{"formula": "Ga8Al2AsPSb8", "sg": "Cm, No. 8", "xc": "MS-PBEl", "remark": "doubtful: it includes the strain energy of another functional's geometry", "ΔEf [eV/atom]": -0.16}
{"formula": "Zr3Ni4Bi2Sb2", "sg": "I-42m, No. 121", "xc": "PBEsol", "mean atomic volume [Å^3/atom]": 20.3}
{"formula": "TaIrSi", "sg": "Pnma, No. 62", "case": "molybdenum-for-tantalum substitution (Mo_Ta), 1/8 substitution", "xc": "HSE12s", "average DOS within approximately ±0.4 eV of the Fermi level [states/eV per atom]": 0.237}
{"formula": "Sr5Si4", "sg": "C2/m, No. 12", "xc": "PBEsol", "ΔEf [eV/atom]": -0.45}
{"formula": "ZrGaSe", "sg": "P4/nmm, No. 129", "case": "phosphorus-for-selenium substitution (P_Se), 1/8 substitution", "xc": "LDA", "remark": "doubtful: it includes the strain energy of another functional's geometry", "substitutional energy [eV]": 0.62}
{"formula": "(010) IrF4 surface", "sg": "Fdd2, No. 43", "case": "14.3 Å thick film", "xc": "r²SCAN", "E_vac − E_VBM [eV]": 7.45}
{"formula": "NiWO4", "sg": "P2/c, No. 13", "case": "hydrogen-for-oxygen substitution (H_O) (next to 1 Ni and 2 W), 12.5% H doping", "xc": "vdW-DF-cx", "remark": "not the ground state", "theoretical largest eigenvalue gap in the neighborhood of the Fermi level [eV]": 0.284, "theoretical ε(lowest unoccupied) − ε(highest occupied) [eV]": 0.000, "experiment": "NiWO4 (P2/c): optical gap 3.0 eV (from a Tauc plot that assumes an indirect gap, at room temperature, by optical absorption, on a platelet of compacted powder)"}
{"formula": "Co2Pt3", "sg": "I4/mmm, No. 139", "xc": "HSE06", "remark": "doubtful: it includes the strain energy of another functional's geometry", "ΔEf [eV/atom]": -0.40}